Simulation summary

Q: What does MACE-MPA-0 (machine-learned potential) give for Sr2HfPbO6 [P4/mmm]?
A: The polycrystalline shear modulus in the Voigt-Reuss-Hill approximation is 76.68 GPa, the VRH Young's modulus is 193.9 GPa, the single-crystal elastic constant C11 is 235.2 GPa, the single-crystal elastic constant C12 is 102.9 GPa, the single-crystal elastic constant C13 is 70.54 GPa and the single-crystal elastic constant C33 is 276.4 GPa.

Q: What does LDA (VWN) give for the (111) surface of delta′-LiAl3 [Pm-3m] (6.9 Å film) (remark: doubtful: it includes the strain energy of another functional's geometry)?
A: The surface energy σ is 0.94 J/m2.

Measurements on Au3In (Pmmn) find a = 4.746, b = 5.864, c = 5.168 Å (X-ray diffraction, on the paper's own axes).
Task: estimate the r2SCAN result for epsilon-Au3In.
Answer: cell length a 4.730 Å, b-axis length 6.028 Å and cell parameter along the c axis 5.176 Å

Q: What does LDA give for a (100)-oriented ordered AlSe0.5S0.5 surface [Pmn2_1] (slab thickness = 11.2 Å) (remark: doubtful: it includes the strain energy of another functional's geometry)?
A: The surface energy σ is 0.71 J/m2.

Task: estimate the vdW-DF-C09 result for the (111) facet of cuprite (Cu2O) (slab thickness = 10.0 Å) (remark: doubtful: it includes the strain energy of another functional's geometry).
Answer: surface energy σ 1.24 J/m2

Q: What does revPBE+D3(BJ) give for a sheet of La2TeI2 [R-3m] (1 layer)?
A: The vacuum work function is 3.71 eV.

Q: What does HSE06@PBE give for a (11-20)-oriented GaBNP surface [R3m] (slab thickness = 9.6 Å)?
A: The calculated Eg (direct) is 1.775 eV.

Task: estimate the LDA result for a (001)-oriented PbGeO3 surface [C2/m] (slab thickness = 6.7 Å).
Answer: calculated Eg (direct) 1.913 eV

Q: What does GLLB-SC give for Ge4S2SeTe [Pm]?
A: The orientationally averaged effective hole mass (harmonic average) is 0.244 mₑ.

Q: What does PBE give for a (11-20)-oriented ordered InP0.5As0.5 surface [R3m] (slab thickness = 4.3 Å)?
A: The ⟨dNN⟩ is 2.549 Å, the film thickness (nucleus to nucleus) is 2.834 Å and the shortest interatomic contact is 2.513 Å.

Q: What does RPBE give for Sb substituting for Ge in MgGe2Br6 [P-3m1] (1 in 8) (remark: doubtful: the moment doesn't fit the electron count, so bands are partly filled on this k-mesh)?
A: The calculated widest band gap in the vicinity of the Fermi level is 1.951 eV and the calculated energy gap between occupied and unoccupied states is 0.000 eV.

Measurements on PbI2 (P-3m1) find a band gap of 2.5 eV (earlier measurements by other methods).
Q: What does PBE0@PBE give for 2H-PbI2 [P-3m1]?
A: The calculated bandgap energy is 3.60 eV.

As measured, Bi2Te3 (R-3m) has an electron affinity of 5.2 eV.
Task: estimate the PBE+D3(BJ) result for a 2D form of Bi2Te3 [R-3m] (3-layer slab).
Answer: E_vac − E_CBM 4.45 eV

Task: estimate the PET-MAD-S 1.6 (machine-learned potential) result for a V_{Sb}[0] center in TaCoSb [F-43m] (24-atom supercell, elemental reference states).
Answer: defect formation energy 0.72 eV

Task: estimate the r2SCAN result for ordered PbS0.5Se0.5 [R-3m].
Answer: cell length a 4.297 Å and cell parameter along the c axis 21.04 Å

Task: estimate the SevenNet-l3i5 (machine-learned potential) result for a (110)-oriented zinc-blende Si0.5Sn0.5 surface (H-terminated 4.3 Å slab).
Answer: surface energy referenced to the bulk and molecular H2 0.490 J/m2